First-principles data

CsSbP2O7 (#5)
functional: HSE06, on the structure from r2SCAN
ε∞ (HSE06): 2.58

SnHfS3 (#14)
functional: HSE06, on the structure from r2SCAN+rVV10
ε∞ (HSE06): 8.77

RbErHgCl6 (P312)
functional: HSE06, on the structure from r2SCAN+rVV10
ε∞ (HSE06): 2.74

TiSeO4 (#33)
functional: HSE06, on the structure from r2SCAN+rVV10
ε∞ (HSE06): 4.84

Si2O3 (silicon sesquioxide) (#167)
functional: HSE06, on the structure from r2SCAN
ε∞ (HSE06): 2.59

AlIn2F9 (#150)
functional: HSE06, on the structure from r2SCAN
ε∞ (HSE06): 1.93

K3TaNb2B6O18 (Pmn21)
functional: HSE06, on the structure from r2SCAN
ε∞ (HSE06): 2.97

InYTe2 (#166)
functional: HSE06, on the structure from r2SCAN+rVV10
ε∞ (HSE06): 9.99

In2Se3 (diindium triselenide) (#164)
functional: HSE06, on the structure from r2SCAN+rVV10
ε∞ (HSE06): 8.37
measured: In2Se3 (phase not stated): electronic permittivity = 9.53

LiSbP2O7 (#5)
functional: HSE06, on the structure from r2SCAN
ε∞ (HSE06): 3.26

RhPS (#146)
functional: HSE06, on the structure from r2SCAN+rVV10
ε∞ (HSE06): 13.50

SiSe (silicon monoselenide) (#36)
functional: HSE06, on the structure from r2SCAN+D4
ε∞ (HSE06): 12.44

SnS2 (R-3m)
functional: HSE06, on the structure from r2SCAN+rVV10
ε∞ (HSE06): 6.43
measured: SnS2 (P-3m1): electronic permittivity = 7.6 (in the basal plane)

GaN (gallium(III) nitride) (#186)
functional: HSE06, on the structure from r2SCAN
ε∞ (HSE06): 4.10
measured: GaN (hexagonal, P63mc): electronic permittivity = 5.35 (298 K)

cubic boron antimonide
functional: HSE06, on the structure from r2SCAN+rVV10
ε∞ (HSE06): 10.20

BiTaO4 (bismuth tantalate) (#52)
functional: HSE06, on the structure from r2SCANh
ε∞ (HSE06): 4.98